Crystal  Symmetry  System  Theory  Remark  Result  experiment
rhombohedral NaIrS2  R-3m, no. 166  -  PBEsol  -  volume 17.5 Å³/atom  -
tetragonal Y3Au2Ag  P4/mmm, no. 123  -  LDA  -  calculated band gap 0.00 eV  -
monoclinic LuWO4  P2/c, no. 13  pressure: 10 GPa  HSE06  -  volume 11.2 Å³/atom  -
trigonal In4NP2As  P3m1, no. 156  using the In4NP2Sb cell parameters  PET-MAD-S 1.6 (machine-learned potential)  -  lowest optical phonon at the zone centre (negative if imaginary) 42.82 cm⁻¹  -
Ca2RuPtO6  C2/m  -  r²SCAN  -  density 6.900 g/cm³; mean distance to the nearest neighbour 2.074 Å; lattice constant a 9.913 Å; lattice constant b 3.121 Å; lattice constant c 7.348 Å; β of the conventional cell 90.11 °  -
W4Nb2C3Si3  P3m1  -  r²SCAN  -  density 11.15 g/cm³; mean distance to the nearest neighbour 2.344 Å; lattice constant a 3.000 Å; lattice constant c 19.89 Å; mean distance from the Nb site to its 6 nearest neighbours 2.459 Å  -
tetragonal YCo2SiAs  I4mm, no. 107  using the YCo2SiP cell parameters  r2SCAN+rVV10  -  density of states within about 0.2 eV of the Fermi level 0.422 states/eV per atom; spin polarisation near the Fermi level 17.49 %; largest spin moment on one atom 0.715 μB  -
trigonal Ir2Si3  P-3m1, no. 164  using the Co2Si3 cell parameters  r²SCAN  -  resistivity times mean free path, ρλ (along c) 20.60 10⁻¹⁶ Ω m²  -
monoclinic AlNbO4  P2/c, no. 13  +2% (100) biaxial strain, out-of-plane dimension fixed  PBEsol  -  energy relative to the unstrained cell 11.50 meV/atom; mean in-plane stress, positive in tension 8.867 GPa  -
rock-salt ZnO  -  [111] axis strained uniaxially by -1%  PBEsol+D4  -  volume 9.5 Å³/atom  unstrained ZnO (P63mc): volume 11.90 Å³/atom (298 K, diffraction)
CaMgYWO6  Cm  -  SevenNet-0 (machine-learned potential)  without LO-TO splitting  highest zone-center phonon 759 cm-1  -
tetragonal La2Zr2O5Te2  I4/mmm, no. 139  pressure: 9 GPa  MACE-MPA-0+D3(BJ) (machine-learned potential)  -  volume 18.8 Å³/atom  -
rhombohedral LuInSe2  R-3m, no. 166  -  PET-OMat-S (machine-learned potential)  -  formation energy -1.28 eV/atom  -
orthorhombic Li3Cl2At  Imm2, no. 44  -  PET-MAD-S 1.6 (machine-learned potential)  -  formation energy -1.80 eV/atom  -
YPd2Al3  P6/mmm  -  v2-sregTM  -  density of states within about 0.2 eV of the Fermi level 0.426 states/eV per atom  -
hexagonal W4C2SiGe  P-6m2, no. 187  using the Ta4C2SiGe cell parameters  PBEsol  -  density of states within about 0.2 eV of the Fermi level 0.530 states/eV per atom  -
orthorhombic Ta5Mo  Cmmm, no. 65  -  PBEsol  -  volume 17.2 Å³/atom  -
tetragonal Ca2AgAl7  P-4m2, no. 115  -  PET-MAD-S 1.6 (machine-learned potential)  -  formation energy -0.23 eV/atom  -
MgIr3  Imm2  -2.25% biaxial strain in the (001) plane, other dimensions held  vdW-DF-cx  -  density of states within about 0.2 eV of the Fermi level 0.440 states/eV per atom; mean Fermi velocity 5.852 10⁵ m/s; energy relative to the unstrained cell 31.42 meV/atom; mean in-plane stress, positive in tension -16.45 GPa  -
trigonal NbHf5C6  P-3m1, no. 164  -  HSE06  -  volume 12.2 Å³/atom  -
trigonal Mg2HgZn3Se6  P3m1, no. 156  -  PET-OMat-S (machine-learned potential)  -  formation energy -0.78 eV/atom  -
rhombohedral Mg2CdZn2Se5  R3m, no. 160  (0001) biaxial strain, ε = +1.5%  HSE06  -  calculated smallest direct gap 2.190 eV  -
YSc2InN  P4/mmm  +1.5% uniaxial strain along [110], other dimensions held  LDA  without LO-TO splitting  highest zone-center phonon 499 cm-1  -
orthorhombic Ti3Os  Immm, no. 71  -  PBEsol+DMFT  -  largest lasting moment of a d shell in the paramagnet 0.183 μB; largest instantaneous moment of a d shell 1.638 μB; mass enhancement of the quasiparticles 1.175  -
TaTiV2N4  Pmm2  -  HSE06  -  density of states within about 0.2 eV of the Fermi level 0.389 states/eV per atom  -
trigonal Mg2PbS3  P-3m1, no. 164  -  PBEsol+D3(BJ)  -  volume 19.3 Å³/atom  -
trigonal TiNb2Si2C5  P3m1, no. 156  -  PBEsol  without LO-TO splitting  highest zone-center phonon 778 cm-1  -
V3PtB4  Pmmm  -  PET-OMat-S (machine-learned potential)  -  volume 9.5 Å³/atom  -
orthorhombic Ga2AlNP2  Imm2, no. 44  (001) biaxial strain, ε = -1%  r²SCAN  -  longest distance from N to its first shell of neighbours 2.091 Å; strain normal to the (001) plane 1.056 %  -
TiAl2  Cmmm  +6.75% shear strain between [100] and [001]  EAM (force field)  without LO-TO splitting  highest zone-center phonon 432 cm-1  -
K2RbSc3Se6  Cm  -  r²SCAN  without LO-TO splitting  highest zone-center phonon 282 cm-1  -
orthorhombic MnFe3Al2  Cmmm, no. 65  -  rMS-RPBEl  -  calculated band gap 0.00 eV  -